First-principles data

KPdCrF6 (Pmmm); r2SCAN+U; theoretical E_gap: 1.24 eV
V3OS (Cmcm); PBE; enthalpy of formation: -1.00 eV atom⁻¹
LaCdAlS4 (I-4); HSEsol; theoretical minimum vertical gap between the valence and conduction bands: 2.77 eV; crystallographic density Dx: 4.29 g cm⁻³
NbFe6Ge4Si2 (P6/mmm); PBE; net magnetization: 0.00 μ_B/atom
Ni8B4H3 (P-42m); r2SCAN; enthalpy of formation: -0.14 eV atom⁻¹
EuSiSe3 (P21); r2SCAN+rVV10; maximum local magnetic moment: 6.89 μB; volume magnetization μ0M: 0.59 T; min(E_non-FM) − EFM: 1 meV per magnetic atom
K2Mo3O10 (potassium trimolybdate) (Fmm2); r2SCAN; average volume per atom: 12.9 Å3/atom; vs observed: K2Mo3O10 (C2/c): volume = 16.02 Å³/atom (diffraction)
Fe2RhP (I-4); r2SCAN; crystallographic density Dx: 8.22 g cm⁻³; signed distance to the hull of all other phases (positive above): 90 meV per atom; E_coh per atom: 4.90 eV atom⁻¹; density of states at the Fermi energy: 0.58 per eV per atom
Zn2FeRuO6 (R3); r2SCAN+U; average volume per atom: 10.3 Å3/atom
K2TiS3 (Cmcm); r2SCAN; enthalpy of formation: -1.60 eV atom⁻¹
BaMgZnSb2 (I-4m2); r2SCAN; average volume per atom: 29.2 Å3/atom
Fe3Cr5O12 (R3); r2SCAN; enthalpy of formation: -2.13 eV atom⁻¹
HfPtGa (F-43m); r2SCAN; crystallographic density Dx: 12.51 g cm⁻³; signed distance to the hull of all other phases (positive above): 143 meV per atom; E_coh per atom: 5.86 eV atom⁻¹; density of states at the Fermi energy: 1.54 per eV per atom
cryolite-type sodium hexafluoromanganate(III); constrained RPA (on PBEsol's bands without spin); Hubbard parameter U of the frontier d bands in the constrained random-phase approximation: 6.8 eV; JH (cRPA, frontier d bands): 0.51 eV; correlation strength U/W of the frontier d bands from constrained RPA: 5.19; ion-to-ion electron-transfer cost over the orbitals' spread due to hopping: 79.44
ordered K1.5Na0.5PtAs2 (Pc); HSE06; theoretical E_gap: 1.10 eV
Pd8PtAs (C2/m); PBE; average volume per atom: 15.4 Å3/atom
ScAlCrTiO6 (P1); r2SCAN+U; enthalpy of formation: -3.17 eV atom⁻¹
Mn2Ag15O3 (C2/m); r2SCAN; net magnetization: 0.00 μ_B/atom
Rb6Ag2OS (Fm-3m); HSE06; theoretical minimum vertical gap between the valence and conduction bands: 1.59 eV; crystallographic density Dx: 3.02 g cm⁻³; signed distance to the hull of all other phases (positive above): 95 meV per atom
BaNi4O8 (R-3m); derived from a Pourbaix diagram (r2SCAN+U, with tabulated energies of ions and oxides); largest thermodynamic driving force for aqueous decomposition at pH 0 over the 1.23 to 1.8 V potential window, normalized per Ni atom: 1.54 eV
SrPt (Fd-3m); r2SCAN; enthalpy of formation: -0.45 eV atom⁻¹
KLiO (P4/nmm); r2SCAN; average volume per atom: 12.9 Å3/atom
KBaCo2O4 (P21); r2SCAN+U; maximum local magnetic moment: 2.75 μB; volume magnetization μ0M: 0.09 T; min(E_non-FM) − EFM: -120 meV per magnetic atom
Sr3Fe2AlO8 (Pmmm), double counting: fixed, kelvin: 600; PBEsol+DMFT at 600 K with a fixed double counting; relative DMFT spectral weight of the magnetic ions at the poorer gap edge (taken as 0 for no gap or a gap set by a wide band): 0.0 %
Pd3Bi2 (Pmmn); r2SCAN; crystallographic density Dx: 12.07 g cm⁻³; signed distance to the hull of all other phases (positive above): 32 meV per atom; E_coh per atom: 3.62 eV atom⁻¹; density of states at the Fermi energy: 0.40 per eV per atom
Sn2ClF7 (P4mm); r2SCAN+rVV10 (remark: without LO-TO splitting); highest optical phonon frequency at Γ: 715 cm⁻¹
ScHS2 (Cmc21); r2SCAN+rVV10; net magnetization: 0.00 μ_B/atom
Na4SrP2 (R-3m); LAK; crystallographic density Dx: 2.44 g cm⁻³; signed distance to the hull of all other phases (positive above): 37 meV per atom
RbCr2SbSe2 (P-6m2); r2SCAN+rVV10; maximum local magnetic moment: 3.20 μB; volume magnetization μ0M: 0.00 T; min(E_non-FM) − EFM: -42 meV per magnetic atom
DyPtSn (P-62m); r2SCAN (remark: 4f moments left out); net magnetization: 0.00 μ_B/atom
Rb(HF)F·H2O (Pc); r2SCAN; theoretical E_gap: 6.29 eV
SrPd2O4 (I41/a); r2SCAN; maximum local magnetic moment: 0.47 μB; volume magnetization μ0M: 0.25 T; magnitude of the spin polarization at the Fermi level: 84 %; min(E_non-FM) − EFM: 31 meV per magnetic atom